Simulation summary

[DFT-r2SCAN] TlInSb2 (space group P4/mmm): density of states within about 0.2 eV of the Fermi level = 0.423 states/eV per atom, mean Fermi velocity = 8.708 10⁵ m/s
[DFT-PBEsol] WHfCN (space group No. 156), +1% uniaxial strain along [0001]: density of states within about 0.2 eV of the Fermi level = 0.382 states/eV per atom, mean Fermi velocity = 3.560 10⁵ m/s, energy relative to the unstrained cell = 2.413 meV/atom, uniaxial stress, positive in tension = 7.314 GPa
[DFT-PBE] Ru-Co-Cu compound RuCo2Cu (space group No. 8), +3% biaxial strain in the (100) plane (remark: doubtful): density of states within about 0.2 eV of the Fermi level = 1.244 states/eV per atom, mean in-plane stress, positive in tension = 10.98 GPa
[DFT-PBEsol] TaSiC2 (space group No. 186), +3.6% shear strain between [1-100] and [11-20]: density of states within about 0.2 eV of the Fermi level = 0.360 states/eV per atom, energy relative to the unstrained cell = 6.542 meV/atom, shear stress = 4.774 GPa
[LAK] barium strontium niobium oxide BaSrNb2O6 (space group No. 123): density of states within about 0.2 eV of the Fermi level = 0.270 states/eV per atom
[DFT-PBEsol] iridium platinum aluminum arsenide Ir2Pt2AlAs (space group No. 99): density of states within about 0.2 eV of the Fermi level = 0.651 states/eV per atom
[DFT-r2SCAN] T′-phase neodymium cuprate: density of states within about 0.2 eV of the Fermi level = 1.264 states/eV per atom, spin polarisation near the Fermi level = 93.49 %, largest spin moment on one atom = 2.831 μB [expt.: ordered moment 1.3 μB (for Nd, 0.4 K, neutron diffraction)]
[DFT-r2SCAN] cobalt copper antimonide Co3Cu3Sb2 (space group No. 115): density of states within about 0.2 eV of the Fermi level = 0.453 states/eV per atom, spin polarisation near the Fermi level = -36.26 %, largest spin moment on one atom = 1.636 μB